Calculated properties

crystal; symmetry; system; theory; remark; result; experiment
BaSrTi₂O₆; No. 99; -; DFT-PBEsol; doubtful; birefringence (extraordinary less ordinary index) -0.076; -
Cu; -; -; DFT (LDA); -; volume 11 Å³/atom; volume = 11.83 Å³/atom (diffraction)
antifluorite Li₂Se; -; biaxial ε∥ = +1%, (110) plane; DFT-HSE06; -; theoretical band gap 4.2 eV; -
Ga3P2As; P3m1; -; WC; -; volume 21 Å³/atom; -
Cu₄AlSi; No. 187; -; DFT-PBE; -; volume 13 Å³/atom; -
Ge₂S₃Se; -; 2D form; DFT-HSE06; doubtful: the step to a band edge, which was taken from another method's bands, may not hold here; theoretical band gap 0.9 eV; -
HfCo₂Si; No. 123; -1% strain applied along the [110] axis; DFT-PBEsol; -; volume 12 Å³/atom; -
SiSbI; No. 156; -; rev-vdW-DF2; -; formation energy 0.0 eV/atom; -
WRu₆; No. 139; -; PET-OMat-S (machine-learned potential); -; lowest optical phonon at the zone centre (negative if imaginary) 81.33 cm⁻¹; -
Mg₃Zn₃S₅Se; No. 156; -2.25% strain along the [11-20] axis, no transverse cell relaxation; DFT-r2SCAN; -; mean electron effective mass 0.23 m_e; -
half-Heusler ZrCoBi; -; -; DFT-PBEsol; -; static dielectric constant 29; -
NaBaTiBiO₆; No. 216; -; HSE03; -; theoretical band gap 2.0 eV; -
In₂BAs₃; No. 156; -; DFT-PBEsol; -; "lattice constant a 3.995 Å; lattice constant c 10.04 Å; density 5.569 g/cm³; mean distance to the nearest neighbour 2.356 Å; shortest distance from In to its first shell of neighbours 2.552 Å; longest distance from In to its first shell of neighbours 2.620 Å"; -
Al₃GaN₄; No. 221; P = 6 GPa; DFT-PBE; -; theoretical smallest direct gap 2.227 eV; Al0.75Ga0.25N (alloy, wurtzite, P63mc): band gap = 5.25 eV (film, 300 K, deep-UV photoluminescence)
GeSi5N8; Pm; -1% uniaxial strain along [100]; GFN1-xTB (tight binding); -; mean electron effective mass 0.85 m_e; -
WSSe; -; sheet, +0.8% biaxial strain in its plane; PET-MAD-S 1.6 (machine-learned potential); without LO-TO splitting; highest zone-center phonon frequency 404 cm-1; -